Computed values

We ran DFT-r2SCAN on tetragonal ordered Mg0.4Zn0.6Se (I-4m2, #119) and found that its calculated min. direct gap is 2.312 eV.
We ran LDA (VWN) on tetragonal MgCs2H4 (I4/mmm, #139) (-2.4% biaxial strain parallel to (100)) and found that its calculated min. direct gap is 2.893 eV.
We ran LC-ωPBE on cubic SnBaNaK (F-43m, #216) and found that its calculated min. direct gap is 5.058 eV.
When trigonal LuLa3O6 (P3m1, #156) (uniaxial strain ε = +1.2% along [0001]) is calculated with SCAN+rVV10, the calculated min. direct gap is 4.356 eV.
We ran DFT-r2SCAN on Ga3P2As (I-4m2) and found that its calculated min. direct gap is 1.749 eV.
When tetragonal InLiSe2 (I-42d, #122) (lattice fixed to that of LiGaSe2) is calculated with evGW0@r2SCAN, the calculated min. direct gap is 3.309 eV. In experiments on unstrained InLiSe2 (Pna21), the band gap is 2.83 eV (300 K, UV-vis-NIR transmission).
When tetragonal In2MgSe4 (I-42m, #121) is calculated with r2SCAN+D3(BJ), the calculated min. direct gap is 1.550 eV.
We ran DD-r2SCANH+SOC on trigonal InHgRbF6 (P312, #149) (lattice fixed to that of RbHgScF6) and found that its calculated min. direct gap is 8.321 eV.
We ran mBJ on rhombohedral AlAuS2 (R-3m, #166) and found that its calculated min. direct gap is 2.704 eV.
When tetragonal HfBa2S2Se2 (I4/mmm, #139) is calculated with DFT-r2SCAN, the calculated min. direct gap is 1.037 eV.
We ran HISS+SOC on tetragonal Al5In2P7 (I-4m2, #119) (lattice fixed to that of In2Al5As7) and found that its calculated min. direct gap is 2.532 eV.
We ran HISS on monoclinic Au2ScLuO6 (P2/m, #10) (+1.5% biaxial strain parallel to (100)) and found that its calculated min. direct gap is 2.762 eV, its strain-induced change in total energy is 7.273 meV per atom and its mean in-plane stress σ∥ (positive = tensile) is 5.767 GPa.
When monoclinic WYN3 (Pm, #6) (+2.4% biaxial (001) strain at constant perpendicular cell length) is calculated with B1WC, the calculated min. direct gap is 2.152 eV.
When trigonal PNO (P32, #145) is calculated with RS-DDH, the calculated min. direct gap is 8.675 eV.
When zinc-blende AlN (+3.6% [001]/[110] shear strain) is calculated with DFT-PBEsol, the calculated min. direct gap is 3.875 eV. Experimentally, AlN (F-43m) has a smallest direct gap of 5.93 eV (film, spectroscopic ellipsometry).
When monoclinic ZrTl2Cl4IBr (Cm, #8) (+1.5% biaxial strain parallel to (001)) is calculated with DFT-HSE06, the calculated min. direct gap is 3.650 eV.